First-principles data

Cd2Hg2TeSe3 [P3m1, #156] by Stillinger-Weber (force field) -> atomic volume 29 Å3/atom
Ir2Pd [I4/mmm, #139] by PET-OMAD-S (machine-learned potential) -> heat of formation 0.1 eV per atom
AgCuIn2S4 [I-4, #82], (100) surface, 14.0 Å thick by hybrid DFT (HSE06) -> VBM depth below vacuum 5.7 eV
HfZrSe3Te [Pm, #6], 2D sheet, 1 monolayer by DFT (PBE) -> work function φ 4.9 eV
CaZn2Si2 [Imm2], (100) surface, 6.1 Å film by PBE+D3(BJ) -> work function φ 3.8 eV
zirconium orthogermanate [I-4m2, #119], Ta atom occupying a Zr lattice site, site fraction 1/5 by DFT (PBEsol) -> calculated largest spacing between adjacent energy levels near the Fermi level 2.981 eV, calculated ε(lowest unoccupied) − ε(highest occupied) 0.000 eV
Cs2MnTe2 [C2/c, #15], Ag atom occupying a Mn lattice site, site fraction 1/6 by DFT (PBE) -> total spin magnetic moment of the cell 4 μB, largest local magnetic moment (spin contribution) 4.102 μB
tetragonal yttrium oxide chloride, (100) surface, 5.9 Å thick by DFT (PBE) -> electron affinity χ 3.2 eV
ScInAl2O6 [R3] by DFT (r2SCAN) (remark: doubtful: it includes the strain energy of another functional's geometry) -> E_mix (ref. InAlO3 and ScAlO3, both R3c) 3.964 meV atom⁻¹
TiSeTe, 2D sheet by HSEsol (remark: doubtful) -> electron affinity χ 5.0 eV
CuPt-ordered InGaAs2 [R3m], neutral In-on-As antisite (next to 1 Ga and 3 In), 28-atom cell by DFT (PBEsol) -> calculated ε(lowest unoccupied) − ε(highest occupied) 0.000 eV
CrMoO6 [Pmc2_1, #26] by revTPSS (remark: doubtful: it includes the strain energy of another functional's geometry) -> heat of formation -1.6 eV per atom
Hf3Ti [Imm2, #44] by DFT (PBE) -> heat of formation 0.0 eV per atom
skippenite (Bi2Se2Te) [R-3m, #166], 2D sheet, N = 3 layers by RPBE+D3 -> calculated min. direct gap 0.670 eV; vs expt.: bulk Bi2Se2Te (alloy, R-3m): band gap 0.25 eV (ARPES at 10-80 K)
W2GeSi3 [Cmmm], (010) surface, 11.9 Å film by r2SCAN+SOC -> calculated bandgap energy 0.0 eV
hexagonal diamond (carbon), P on a lattice site, site fraction 1/48 by DFT (r2SCAN) (remark: doubtful: it includes the strain energy of another functional's geometry) -> substitution energy E_sub 6.4 eV
CuPt-ordered InGaP2 [R3m, #160], (11-20) surface, 8.1 Å thick by HSE06@PBE -> VBM depth below vacuum 5.7 eV
Ga5AlN6 [P31m, #157], (10-10) surface, 4.8 Å thick by DFT (PBEsol) -> VBM depth below vacuum 5.6 eV
elpasolite dipotassium sodium aluminum hexafluoride, neutral vacant K site, 40 atoms/cell by DFT-LDA -> total spin magnetic moment of the cell 0.974 μB, largest local magnetic moment (spin contribution) 0.044 μB
ZrTiN2 [P-6m2], (11-20) surface, 4.6 Å film by DFT (PBEsol) -> γ_surf 2.8 J/m^2
Hf2TiCN2 [Imm2, #44], (010) surface, 4.5 Å thick by MACE-MPA-0 (machine-learned potential) -> γ_surf 1.7 J/m^2
rock-salt titanium(III) nitride by vdW-DF (remark: doubtful: it includes the strain energy of another functional's geometry) -> heat of formation -1.9 eV per atom; vs expt.: formation enthalpy -338.1 kJ/mol (cubic, 298 K)
Ru [Fm-3m], (001) surface, 9.4 Å film by DFT-LDA -> work function φ 4.9 eV; vs expt.: Ru (P63/mmc): work function 5.52 eV ((001) face, macroscopic work function)
Zr3WTiC5 [R3m, #160], Hf atom occupying a Zr lattice site (site 3 of 3), with 11.1% hafnium by DFT (r2SCAN) -> a-axis length 3.222 Å, lattice constant c 39.45 Å, mean dopant–neighbour distance over the 6 closest atoms 2.296 Å, relative change in volume per atom -0.206 %
TiTaC2 [R-3m], (10-10) surface, 5.4 Å film by DFT (PBEsol) -> average nearest-neighbor distance 2.013 Å, slab thickness d between the centres of the outermost atoms 4.210 Å, smallest interatomic separation 2.001 Å
Mg4SnSiO8 [F-43m, #216] by rigid-ion Morse (force field) -> VRH shear modulus G 57.56 GPa, polycrystalline Young's modulus (Hill) 153.0 GPa, Γ-point frequency of the computational cell's topmost phonon branch 894.0 1/cm, E_mix (ref. Mg2SiO4 and Mg2SnO4, both Fd-3m) 29.05 meV atom⁻¹
Na7LiSe4 [P-43m, #215] by MACE-MPA-0 (machine-learned potential) -> heat of formation -1.1 eV per atom
Ag2CuSn [P21/m] by PET-MAD-S 1.6 (machine-learned potential) -> atomic volume 17 Å3/atom
rock-salt magnesium monosulfide [Fm-3m, #225], (110) surface, 11.0 Å thick by PBE+D3(BJ) -> electron affinity χ 3.7 eV
Pd, (311) film, about 10 Å thick by DFT (PBE) -> work function φ 4.8 eV
NbW3C4 [Imm2, #44], (100) surface, 7.4 Å thick by DFT (PBE) -> γ_surf 3.3 J/m^2
SiSn [P3m1], As substituting for Sn (site 4 of 6), 1 in 18 by PET-OMat-S (machine-learned potential) -> substitution energy E_sub 0.2 eV